When SnO2 (P42/nmc) (at 2 GPa) is calculated with DFT (PBE), the cell volume per atom is 11.7 Å³/atom. Experimentally, SnO2 (P42/mnm) at ambient pressure has a volume of 11.92 Å³/atom (diffraction).
We ran DFT (PBE) on cubic BaO3Sn (#221) and found that its K_0 is 119 GPa. Measurements on it find a bulk modulus of 146 GPa (cubic, ceramic).
We ran DFT (PBE) on rhombohedral ordered Cd0.25Zn0.75S (#160) and found that its ρ is 4.196 g/cc, its ⟨d_NN⟩ is 2.377 angstrom, its unit-cell parameter a is 3.927 angstrom, its c-axis lattice parameter is 38.83 angstrom and its average distance from the S site to its 4 nearest neighbors is 2.415 angstrom.
When a two-dimensional (2D) nanosheet of GeP (+0.75% biaxial strain in its plane) is calculated with r2SCAN+D3(BJ), the EA is 3.91 eV.
When hexagonal MoSe4Ti (#187) (+2.25% shear strain between [0001] and [11-20]) is calculated with PBE+D3(BJ), the ΔE vs. the undeformed cell is 0.419 meV per atom and the σ_shear is 0.291 GPa.
We ran PET-OMat-S (machine-learned potential) on hexagonal AgGdGe (#189) (+1.6% biaxial strain in the (0001) plane) and found that its cell volume per atom is 21.9 Å³/atom. Experimentally, unstrained AgGdGe (P-62m) has a volume of 20.92 Å³/atom (diffraction).
We ran DFT (PBEsol) on rhombohedral Co3Li2O8Ta (#166) (+1% uniaxial strain along [0001]) and found that its cell volume per atom is 9.6 Å³/atom.
We ran SevenNet-l3i5 (machine-learned potential) on w-BN (P63mc) (+3% uniaxial strain along [0001]) and found that its cell volume per atom is 6.1 Å³/atom. When unstrained BN (F-43m) is measured, the volume is 5.91 Å³/atom (diffraction).
We ran DFT (PBE) on orthorhombic AgAlLi2N2 (#31) (at 12 GPa) (remark: doubtful: the gap is so narrow that the bands may be inverted) and found that its hole eff. mass (directional harmonic avg.) is 1.510 m₀.
We ran DFT (PBE) on monoclinic ordered Hf0.5Ti0.5Ge0.5Si1.5 (#5) (+2.4% biaxial strain in the (001) plane) and found that its density of states within about 0.2 eV of the Fermi energy is 0.351 states/eV per atom, its ΔE vs. the undeformed cell is 14.71 meV per atom and its average in-plane stress (tensile positive) is 5.903 GPa.
When tetragonal ordered Ge0.5Si2.5N4 (#82) (+1.6% biaxial strain in the (001) plane) is calculated with DFT (PBEsol), the conduction-band effective mass is 0.62 m₀.
When orthorhombic OsSe2 (#58) (on the lattice of FeSe2) is calculated with GLLB-SC, the calculated VBM–CBM gap is 0.97 eV.
When Ni3Al4 (R-3m) is calculated with DFT (PBEsol), the calculated VBM–CBM gap is 0.00 eV.
We ran PBE+D3(BJ) on a two-dimensional (2D) nanosheet of Sb2Te3 (+4% uniaxial strain in its plane, at right angles to a shortest lattice vector) and found that its ionization energy is 4.77 eV.
We ran DFT (PBEsol) on Sc2LaAlO6 (R3) (on the lattice of Sc2InAlO6) and found that its conduction-band effective mass is 2.28 m₀.
We ran vdW-DF2 on tetragonal Al3AsP2 (#119) and found that its min. optical phonon freq. at Γ (imag. as negative) is 113.4 cm^-1.